Simulation summary

r2SCAN+U+rVV10 run on KMnO2 in P21/m finished: calculated bandgap = 2.20 eV
r2SCAN meta-GGA run on BaSrSbI in R3m, #160 finished: density = 4.54 g/cm^3, cohesive energy Ec = 3.54 eV per atom
r2SCAN meta-GGA run on RbRu2P2 in I4/mmm finished: V/N = 21.5 A^3/atom
HSE06 hybrid DFT run on Cs2ScAlS4 (cesium scandium aluminum sulfide) in C2, #5 finished: calculated bandgap = 4.05 eV
r2SCAN meta-GGA run on Zr2Ir6B in Fm-3m finished: ΔHf = -0.89 eV per atom
r2SCAN meta-GGA run on trolleite (Al4(PO4)3(OH)3) finished: net magnetization = 0.00 Bohr magnetons per atom
r2SCAN meta-GGA run on CeLu2WO6 (cerium lutetium tungsten oxide) in R3, #146 finished: density = 9.35 g/cm^3, energy relative to competing phases = 289 meV per atom, cohesive energy Ec = 6.87 eV per atom
PBEsol+DMFT at 600 K with a fixed double counting, paramagnetic run on hexagonal cobalt monosulfide, double counting: fixed, kelvin: 600 finished: gap in the paramagnetic DMFT spectral function = 0.0 eV, m*/m_DFT from DMFT = 1.9, γ per formula unit (DMFT) = 7.5 mJ/(mol K²), largest long-lived local moment along one axis in paramagnetic DMFT = 0.5 μ_B, max. local √⟨m_z²⟩ (DMFT) = 1.49 μ_B
r2SCAN+rVV10 run on CaMnSb2 (calcium manganese antimonide) in Pnma, #62 finished: ΔHf = -0.70 eV per atom
r2SCAN+rVV10 run on KNb3O4N2 in Amm2, #38 finished: largest atom-resolved magnetic moment = 0.30 μ_B, saturation magnetic polarisation Js = 0.15 T, energetic preference for ferromagnetism over the lowest-lying alternative ordering = 0.0 meV per magnetic atom
HSE06 hybrid DFT run on HfTaN3 (hafnium tantalum nitride) in R3c, #161 finished: calculated lowest direct bandgap = 2.78 eV
r2SCAN+rVV10 run on Rb2MgNiCl6 in P4/mmm finished: V/N = 23.4 A^3/atom
r2SCAN+rVV10 run on V2MoO8 (vanadium molybdenum oxide) in Cmm2, #35 finished: density = 3.82 g/cm^3, energy relative to competing phases = 44 meV per atom, cohesive energy Ec = 5.82 eV per atom
r2SCAN+U run on CoTaO4 (cobalt tantalum oxide) in P2/c, #13 finished: calculated lowest direct bandgap = 2.06 eV
r2SCAN+U+rVV10 run on MnCrF6 (manganese chromium fluoride) in P-1, #2 finished: V/N = 11.5 A^3/atom
r2SCAN meta-GGA run on LiLaMo2O8 in C2 finished: density = 4.73 g/cm^3, energy relative to competing phases = 9 meV per atom, cohesive energy Ec = 5.90 eV per atom
r2SCAN+U run on Mn3Al8O18 in P2/c (remark: the magnetic order is undecided) finished: net magnetization = 0.10 Bohr magnetons per atom
r2SCAN+rVV10 run on SrPbF6 (strontium hexafluoroplumbate(IV)) in R-3, #148 finished: ΔHf = -2.97 eV per atom
r2SCAN+rVV10 run on Na3LaZnS4 in R3m finished: net magnetization = 0.00 Bohr magnetons per atom
r2SCAN+rVV10 run on KCd2Zn2Sb3 (potassium cadmium zinc antimonide) in P63/mmc, #194 finished: ΔHf = -0.21 eV per atom
HSE06 hybrid DFT run on CsKH2 in P3m1 finished: calculated lowest direct bandgap = 3.87 eV
r2SCAN+rVV10 run on CoCO2Br2 in I-42d, #122 finished: density = 3.24 g/cm^3, energy relative to competing phases = 96 meV per atom, cohesive energy Ec = 4.47 eV per atom
r2SCAN+U run on Cs3NiO2(O2)2 in C2/m, #12 (remark: the magnetic order is undecided) finished: net magnetization = 0.30 Bohr magnetons per atom
r2SCAN meta-GGA run on Na2NiPdF6 in R3 finished: ΔHf = -2.30 eV per atom
DFT (PBE) run on SrO2 (strontium dioxide) in I4/mmm, #139 finished: calculated bandgap = 2.99 eV
r2SCAN+U run on SrCo3O6 in P-31c finished: net magnetization = 0.00 Bohr magnetons per atom
r2SCAN meta-GGA run on Ti5Mo2C3N4 in R3m finished: density = 6.32 g/cm^3, energy relative to competing phases = 22 meV per atom, cohesive energy Ec = 6.77 eV per atom, electronic DOS g(EF) = 0.24 per eV per atom
r2SCAN+U+rVV10 run on alpha-TeO2 in P41212 finished: calculated lowest direct bandgap = 3.51 eV [lab value: smallest direct gap = 3.79 eV (alpha-TeO2 (paratellurite), powder, diffuse reflectance spectroscopy)]
r2SCAN meta-GGA run on wurtz-stannite Cu2CdSiS4 finished: bulk elastic modulus = 80 GPa
r2SCAN meta-GGA run on Y-Mn-Ni compound YMnNi in C2/m, #12 (remark: the magnetic order is undecided) finished: largest atom-resolved magnetic moment = 3.77 μ_B, saturation magnetic polarisation Js = 0.00 T, magnitude of the spin polarization at the Fermi level = 0.0 %, energetic preference for ferromagnetism over the lowest-lying alternative ordering = -3 meV per magnetic atom
PBEsol+DMFT at 600 K with a fixed double counting, paramagnetic run on Co8RuS8 in Fm-3m finished: gap in the paramagnetic DMFT spectral function = 0.0 eV, m*/m_DFT from DMFT = 1.5, γ per formula unit (DMFT) = 31.1 mJ/(mol K²), max. local √⟨m_z²⟩ (DMFT) = 1.46 μ_B, largest long-lived local moment along one axis in paramagnetic DMFT = 0.2 μ_B
r2SCAN+rVV10 run on CsTlF4 (cesium thallium fluoride) in P21/c, #14 finished: net magnetization = 0.00 Bohr magnetons per atom